chalcopyrite AlAgSe2 (space group #122) | DFT-r2SCAN | cell volume per atom: 24.6 Å3/atom; vs experimental value: volume 23.83 Å³/atom (diffraction)
Rh3Ce (space group #221) | MACE-MPA-0 (a learned potential that was trained on PBE), at its own relaxed structure and not DFT's | cell volume per atom: 16.9 Å3/atom; vs experimental value: volume 16.28 Å³/atom (diffraction)
Cr3Si (space group #223) | LAK | cell volume per atom: 12.7 Å3/atom; vs experimental value: volume 11.81 Å³/atom (diffraction)
rock-salt LaP | DFT-PBEsol | cell volume per atom: 26.7 Å3/atom; vs experimental value: volume 27.18 Å³/atom (diffraction)
alunite (KAl3S2O14H6) | optB86b-vdW | cell volume per atom: 9.4 Å3/atom; vs experimental value: volume 9.42 Å³/atom (diffraction)
spinel Ti2LiO4 (space group #227) | DFT-PBEsol | cell volume per atom: 10.4 Å3/atom; vs experimental value: volume 10.55 Å³/atom (diffraction)
pyrite-type RuO2 | r²SCANh | cell volume per atom: 9.5 Å3/atom; vs experimental value: RuO2 (P42/mnm): volume 10.45 Å³/atom (diffraction)
chalcocyanite (CuSO4) | DFT-HSE06 | cell volume per atom: 11.6 Å3/atom; vs experimental value: volume 11.30 Å³/atom (diffraction)
β-Mo2N | DFT-r2SCAN | cell volume per atom: 12.0 Å3/atom; vs experimental value: volume 11.76 Å³/atom (diffraction)
rock-salt PbTe | optB88-vdW | cell volume per atom: 35.2 Å3/atom; vs experimental value: volume 33.90 Å³/atom (diffraction)
Th2S3 (space group #62) | r²SCAN0 | cell volume per atom: 23.4 Å3/atom; vs experimental value: volume 23.61 Å³/atom (diffraction)
SbSeI (space group #62) | vdW-DF-cx | cell volume per atom: 30.8 Å3/atom; vs experimental value: volume 31.15 Å³/atom (diffraction)
Ga3CuK2Se6 (space group #15) | DFT-r2SCAN | cell volume per atom: 26.3 Å3/atom; vs experimental value: volume 26.18 Å³/atom (293 K, diffraction)
In (space group #139) | DFT (LDA) | cell volume per atom: 24.6 Å3/atom; vs experimental value: volume 26.02 Å³/atom (diffraction)
orthorhombic Bi2S3 | DFT-r2SCAN | cell volume per atom: 26.1 Å3/atom; vs experimental value: volume 24.91 Å³/atom (diffraction)
L12 AlNi3 | BLYP | cell volume per atom: 11.8 Å3/atom